{"compound": "Ba3AgCdS3F3", "space_group": "Pmmn", "method": "G0W0 with spin-orbit coupling", "computed band gap [eV]": 3.01}
{"compound": "AlGeSe", "space_group": "R-3m", "method": "G0W0 with spin-orbit coupling", "computed band gap [eV]": 0.96}
{"compound": "rhombohedral Sc₈HfB₁₂N₂F", "space_group": "R3m", "method": "r2SCAN", "computed band gap [eV]": 0.00}
{"compound": "monoclinic LiNb₃O₈", "space_group": "P2₁/c", "method": "HSE06", "computed band gap [eV]": 4.64, "measured": "band gap = 3.76 eV (powder, diffuse reflectance)"}
{"compound": "BiMg2HgAl5Te9", "space_group": "P1", "method": "HSE06", "computed band gap [eV]": 2.35}
{"compound": "rhombohedral Y₃ThN₄", "space_group": "R3̄m", "method": "r²SCAN+rVV10", "computed band gap [eV]": 0.00}
{"compound": "hexagonal Ta₃Sn₂C₂", "space_group": "P6₃/mmc", "method": "r2SCAN", "computed band gap [eV]": 0.00}
{"compound": "triclinic LiSrLa₃ZnSb₂O₁₂", "space_group": "P1", "method": "HSE06", "computed band gap [eV]": 5.14}
{"compound": "monoclinic Cs₂HgSnS₄", "space_group": "P2₁/c", "method": "HSE06", "computed band gap [eV]": 3.07}
{"compound": "hexagonal GaAl₆Sb₇", "space_group": "P6₃", "method": "HSE06 with spin-orbit coupling", "computed band gap [eV]": 1.26}
{"compound": "tetragonal ThSn₂O₄", "space_group": "I4/mmm", "method": "r²SCAN+rVV10", "computed band gap [eV]": 0.94}
{"compound": "trigonal Sc₆Hg₂B₁₀Bi", "space_group": "P3m1", "method": "PBEsol", "computed band gap [eV]": 0.00}
{"compound": "monoclinic Ce₂Mo₃O₁₂", "space_group": "C2/c", "method": "r2SCAN", "computed band gap [eV]": 0.66}
{"compound": "monoclinic NaGdBr₄", "space_group": "P2/c", "method": "r2SCAN", "computed band gap [eV]": 3.24}
{"compound": "orthorhombic PdSe2", "space_group": "Pbca", "method": "HSE06", "computed band gap [eV]": 0.56, "measured": "band gap = 0.4 eV (orthorhombic, polycrystal, thermal gap, p-type)"}
{"compound": "YOF", "space_group": "Pnma", "method": "HSE06", "computed band gap [eV]": 7.06, "measured": "YOF (R-3m): band gap = 7.2 eV (powder)"}